First-principles data

r2SCAN run on SrYSi4 (No. 119), same cell size and shape as SrYAl4 finished: lowest zone-center optical phonon frequency (negative if imaginary) = 77.40 cm^-1
PBEsol run on Zr4N2TeSe (P-6m2) finished: E_f = -1.48 eV per atom
PET-OMAD-S (machine-learned potential) run on β-calcium nitride finished: V/N = 17.7 A^3/atom
HISS run on ScAgGa (P-6m2), +1.5% uniaxial strain along [1-100], other dimensions held finished: lowest zone-center optical phonon frequency (negative if imaginary) = 96.06 cm^-1
r2SCAN run on TeSe3O (No. 1), biaxial ε_∥ = -2%, (010) plane (remark: without LO-TO splitting) finished: maximum zone-center phonon frequency (no LO-TO splitting) = 668 cm^-1
HSE06 run on ordered In0.25Ga0.5Al0.25As (No. 156) finished: E_f = -0.45 eV per atom
r2SCAN run on fluorite-type Al2Cu finished: V/N = 15.7 A^3/atom [measured: Al2Cu (I4/mcm): volume 14.96 Å³/atom (diffraction)]
PET-OMAD-S (machine-learned potential) run on Zn3In2O6 (No. 160), biaxial ε_∥ = +1.5%, (0001) plane (remark: without LO-TO splitting) finished: maximum zone-center phonon frequency (no LO-TO splitting) = 660 cm^-1
r²SCAN+rVV10 run on Zr2VFe3 (No. 166), pressurized to 8 GPa (remark: doubtful) finished: mean density of states in a window of roughly ±0.2 eV centred on E_F = 0.732 states/eV per atom, spin polarization near the Fermi level = 24.04 %, largest atomic spin magnetic moment = 2.155 μB
PBEsol run on calcium selenogallate (No. 111) finished: C11 = 46.91 GPa, C12 = 43.05 GPa, C13 = 22.64 GPa, C33 = 50.72 GPa, C44 = -3.58 GPa
HSE06+BSE run on Rb2AuI (Fm-3m), on the lattice of Cs2AuI finished: ground-state direct-exciton binding energy = 0.898 eV, E_opt (first bright exciton) = 2.327 eV
PET-MAD-S 1.6 (machine-learned potential) run on SrZrV2O8 (P-3m1) finished: lowest zone-center optical phonon frequency (negative if imaginary) = -51.98 cm^-1